DFT-r2SCAN predicts that the (001) surface plane of Pd2In (space group Pnma, no. 62) (thickness t = 8.2 Å) has an average nearest-neighbour interatomic distance of 2.705 Å, a vertical distance between the film's topmost and bottommost nuclei of 6.735 Å and a shortest nearest-neighbor distance of 2.607 Å.
r2SCAN+D3(BJ) gives the neutral oxygen self-interstitial in TiGe3O8 (space group P2/m, no. 10) (supercell size: 48 atoms) a theoretical largest spacing between adjacent energy levels near the Fermi level of 1.960 eV and a theoretical occupied-unoccupied gap of 1.960 eV.
DFT-r2SCAN predicts that the (110) surface plane of Cs2TcBr6 (space group Fm-3m, no. 225) (thickness t = 14.8 Å) has a D(E) averaged from about 0.2 eV below to about 0.2 eV above E_F of 1.592 states/eV per atom.
DFT-r2SCAN predicts that a neutral yttrium-on-bismuth antisite in half-Heusler YPdBi (space group F-43m, no. 216) (supercell size: 24 atoms) has an average outward relaxation of the first-neighbor shell around the defect of -0.090 Å and a largest displacement magnitude among host-lattice atoms of 0.090 Å.
DFT-HSE06 predicts that sulfur at the oxygen position in NiO (space group R-3m, no. 166) (substitution level 1/14) has a theoretical largest spacing between adjacent energy levels near the Fermi level of 4.068 eV, a theoretical occupied-unoccupied gap of 4.068 eV, a total spin moment m_s of the cell of 0.000 μ_B and a maximum site-projected spin moment of 1.705 μ_B. In experiments on undoped NiO (R-3m), the band gap is 4.0 eV (powder, O K-edge x-ray emission and absorption).
AM05 gives Zr substituting for Sc in ScNi2P2 (space group P-3m1) (1 in 6) (remark: doubtful: it includes the strain energy of another functional's geometry) a substitution energy E_sub of -0.19 eV.
DFT-r2SCAN predicts that Al substituting for Ge (site 5 of 5) in Ge13Si (space group R3) (1 in 52) has a cell length a of 10.59 Å, a c lattice constant of 9.800 Å, an average bond length at the dopant site (4 nearest neighbors) of 2.452 Å and a ΔV_atom/V_atom of 0.206 %.
SevenNet-0 (machine-learned potential) gives Sc2BiSbO8 (space group Cmmm, no. 65) a Voigt–Reuss–Hill shear modulus of 69.92 GPa, a Hill-averaged Young's modulus of 181.6 GPa, a Poisson's ratio (Voigt–Reuss–Hill average) of 0.299, a polycrystalline longitudinal sound velocity of 6.411 km/s, a v_t (polycrystal) of 3.434 km/s and an elastic-constant Debye temperature T_D of 488.1 K.
HISS predicts that a neutral P vacancy (site 2 of 4) in InAl3P4 (space group R3m) (32-atom cell) (remark: doubtful) has a theoretical largest spacing between adjacent energy levels near the Fermi level of 0.724 eV, a total spin moment m_s of the cell of 0.500 μ_B and a maximum site-projected spin moment of 0.053 μ_B.
DFT-HSE06 gives palladium at the copper position (site 3 of 5) in LaCu10In (space group Pmmm, no. 47) (substitution level 1/20) (remark: doubtful: it includes the strain energy of another functional's geometry) a substitution energy E_sub of -0.99 eV.
r2SCAN+rVV10 predicts that Al substituting for Pt in PtAg3 (space group Pm-3m) (1 in 8) has a D(E) averaged from about 0.4 eV below to about 0.4 eV above E_F of 0.248 states/eV per atom.
r2SCAN+D3(BJ) predicts that a two-dimensional crystal of HfVSe4 (space group P21/m, no. 11) (layer number N = 1) has a D(E) averaged from about 0.2 eV below to about 0.2 eV above E_F of 0.330 states/eV per atom, a DOS spin polarization near E_F of 68.55 % and a maximum site-projected spin moment of 1.369 μ_B.